vdW-DF-C09 predicts that an ultrathin sheet of MoWS2Te2 [Cm] (1 layer) has a hole effective mass (harmonic mean over directions) of 5.259 m₀.
SevenNet-l3i5 (machine-learned potential) gives a (100) slab of SnO2 [I4/m] (10.8 Å film) a surface formation energy of 0.74 J/m².
RPBE predicts that TiHfS2Se2 [Pm] has a calculated energy gap of 0.00 eV.
LDA gives a neutral Ti-on-Mo antisite in Ti2MoNi [Fm-3m] (32-atom cell) a density of states within about 0.4 eV of the Fermi energy of 0.797 states/eV per atom.
MACE-MPA-0 (machine-learned potential) gives neutral antisite indium on the aluminum sublattice (site 3 of 3) in Al3Ga2InAs2P4 [P1] (36-atom cell, from the pure elements) an E_form of 0.75 eV.
HSE predicts that a neutral oxygen-site vacancy (site 2 of 3) in Ti3WO8 [Cmmm] (24-atom cell) has a total magnetization of the cell of 4 μ_B and a maximum local spin moment of 0.482 μ_B.
GGA-PBEsol predicts that a (110) slab of AlCu2Ti [P4mm] (4.1 Å film) has an E_vac − EF of 4.10 eV.
MACE-MPA-0 (machine-learned potential) predicts that bcc Mo has a compression modulus of 307 GPa. In experiments on it, the bulk modulus is 259 GPa (polycrystal, 97.3% dense, ultrasonic interferometry with X-ray diffraction to 12 GPa).
PBE+D3(BJ) predicts that Al2GaInZn2O8 [C2/m] has an electron effective mass of 0.27 m₀.
GGA-PBEsol predicts that a (11-20) slab of Al2O3 [R-3] (4.8 Å film) has a surface formation energy of 1.63 J/m². In experiments on Al2O3 (phase not stated), the mean surface energy is 0.9 J/m².
r²SCAN predicts that a (10-10) slab of Ni2Pd [P-3m1] (6.9 Å film) (remark: doubtful: it includes the strain energy of another functional's geometry) has a surface formation energy of 1.97 J/m².
MS2 predicts that a (0001) slab of hcp Ru (4.2 Å film) has a density of states within about 0.2 eV of the Fermi energy of 1.322 states/eV per atom.
GGA-PBE gives a (100) slab of NiPdSi2 [Pmn2_1] (8.5 Å film) (remark: doubtful: it includes the strain energy of another functional's geometry) a surface formation energy of 1.57 J/m².
PBE0+D4 predicts that As substituting for S in In2Ga2SSe3 [P3m1] (1 in 4) (remark: doubtful) has a total magnetization of the cell of 0.500 μ_B and a maximum local spin moment of 0.115 μ_B.
GGA-PBE gives a (001) slab of Ni2Pt [Immm] (7.7 Å film) a total magnetic moment per atom of 0.61 μB/atom.
PBE+D3(BJ) gives a (110) film of SiO2 (about 12 Å thick, with Se for the outermost O) an E_vac − E_VBM of 6.56 eV.
GGA-PBEsol gives a (010) slab of InTe [C2/m] (8.9 Å film) an electron affinity of 4.47 eV.
PBE+D3(BJ) predicts that an ultrathin sheet of VSe2 [P-3m1] (1 layer) (remark: not the ground state) has a mean nearest-neighbor separation of 2.480 angstrom, an out-of-plane distance between the outermost atoms of 3.186 angstrom and an a of 3.292 angstrom.
LDA gives a (100) slab of FeMnCaAs2 [I-4m2] (5.7 Å film) (remark: doubtful: it includes the strain energy of another functional's geometry) a surface formation energy of 1.64 J/m².
r²SCAN gives an ultrathin sheet of ordered GaTe0.5Se0.5 (remark: doubtful) an electron affinity of 4.04 eV.
r²SCAN+SOC predicts that a neutral carbon-site vacancy in ordered Ta0.5Nb0.5C [R-3m] (28-atom cell) has a density of states within about 0.4 eV of the Fermi energy of 0.347 states/eV per atom.
GGA-PBEsol predicts that Pt3Ni3ZrHf5Ge6 [Pmm2] has an electron effective mass of 0.58 m₀.
r²SCAN+D4 gives InGaSe2 [R3m] a calculated energy gap of 0.77 eV.
GGA-PBEsol gives SnNi2Pd4Ge2 [Pm] a density of states within about 0.4 eV of the Fermi energy of 0.298 states/eV per atom.